formula & symmetry & case & method & remark & result & measured \\
\hline
AlWCO & P3m1 & on the lattice of AlWCN & GGA-PBE & - & DOS within ~0.2 eV of E$_{F}$ 0.560 states/eV per atom; ⟨v$_{F}$⟩ 2.382 10⁵ m/s & - \\
delafossite copper aluminum oxide & R$\bar{3}$m, #166 & under an applied pressure of 8 GPa & GGA-PBEsol & - & V/N 9.5 Å^3/atom & CuAlO2 (R-3m) at ambient pressure: volume = 10.04 Å³/atom (diffraction) \\
antifluorite Li2Te & Fm-3m & - & GGA-PBEsol & - & m$_{e}$* 0.34 mₑ & - \\
trigonal TiSiC$_{2}$ & P3m1, #156 & - & TPSS & - & orientationally averaged effective hole mass (harmonic average) 0.340 mₑ & - \\
KO$_{3}$Cl phase II & R3m, #160 & - & r²SCAN & - & calculated minimum vertical band gap 5.480 eV & KO3Cl (P21/m): band gap = 8.0 eV (reflection and photoemission yield spectra) \\
tetragonal lead titanate & - & - & GGA-PBE & doubtful: it relaxed to a cell whose proportions differ from the given one's by over 8% & calculated minimum vertical band gap 2.915 eV & - \\
cubic rubidium silver bismuth chloride (Rb$_{2}$AgBiCl$_{6}$) & Fm$\bar{3}$m, #225 & - & HSE06@PBE & - & calculated bandgap 2.82 eV & - \\
maldonite (BiAu$_{2}$) & - & under an applied pressure of 6 GPa & PET-OMAD-S (machine-learned potential) & - & Hill shear modulus 33.27 GPa; E$_{VRH}$ 93.09 GPa; C$_{11}$ 189.1 GPa; C$_{12}$ 136.4 GPa; C$_{44}$ 38.88 GPa; VRH Poisson's ratio 0.399 & - \\